First-principles data

tetragonal Rb<sub>2</sub>NaZnF<sub>6</sub> (I4/mmm), at the lattice parameters of K<sub>2</sub>NaZnF<sub>6</sub> by HSE06 -> computed electronic band gap 0.00 eV
cuprite (copper(I) oxide), under 8 GPa pressure by PBEsol -> cell volume per atom 11.9 Å³/atom [experiment: Cu2O (Pn-3m) at ambient pressure: volume 12.97 Å³/atom (diffraction)]
rhombohedral ordered CdS<sub>0.25</sub>Se<sub>0.75</sub> (R-3m) by PBEsol -> cell volume per atom 21.6 Å³/atom
BaCu2Se2 (P-3m1), on the lattice of SrCu2Se2 by HSE06 -> lowest zone-centre optic mode frequency (negative when imaginary) 51.87 1/cm
trigonal TaTiN<sub>2</sub> (P321), at the lattice parameters of TaMoN<sub>2</sub> by r2SCAN -> mean nearest-neighbour (NN) spacing 2.059 Å, average distance from the Ti site to the atoms in its nearest-neighbour shell 2.122 Å
orthorhombic InGa<sub>5</sub>PSb<sub>5</sub> (Pmm2) by PET-OMat-S (machine-learned potential) -> formation enthalpy -0.14 eV/atom
LaPt3Zn2 (P6/mmm) by LDA (VWN) -> average DOS within approximately ±0.2 eV of the Fermi level 0.372 states/eV per atom
triclinic SnPbCl<sub>4</sub> (P-1) by PBEsol -> static ε<sub>r</sub> 25.4
trigonal vanadium ditelluride (VTe<sub>2</sub>) (P-3m1) by BEEF-vdW (remark: doubtful: it relaxed to a cell whose proportions differ from the given one's by over 8%) -> average DOS within approximately ±0.2 eV of the Fermi level 0.816 states/eV per atom, mean Fermi speed 1.687 10⁵ m/s, spin polarisation of the electronic states near the Fermi level 73.94 %, largest local magnetic moment (spin contribution) 1.373 μ_B
zinc blende indium phosphide by PBEsol -> incompressibility 66 GPa [experiment: bulk modulus 71 GPa (from measured elastic constants)]
rhombohedral In<sub>2</sub>Ga<sub>3</sub>AsP<sub>4</sub> (R3m) by AM05 (remark: doubtful: it includes the strain energy of another functional's geometry) -> formation enthalpy -0.27 eV/atom
TaHfRu6 (P4/mmm) by PET-OMAD-S (machine-learned potential) (remark: without LO-TO splitting) -> highest-frequency Γ mode without LO–TO splitting 217 1/cm
tetragonal K<sub>2</sub>SrMgBi<sub>2</sub> (P-4m2) by HSE06 -> cell volume per atom 39.5 Å³/atom
monoclinic CsKPdI<sub>2</sub>Cl<sub>2</sub> (P2/m) by r2SCAN -> cell volume per atom 37.8 Å³/atom
tetragonal FePt<sub>2</sub>Pd (P4/mmm) by HSE06 (remark: not the ground state) -> formation enthalpy -0.39 eV/atom
CaPtZnAl2 (I4mm) by PBEsol -> cell volume per atom 18.8 Å³/atom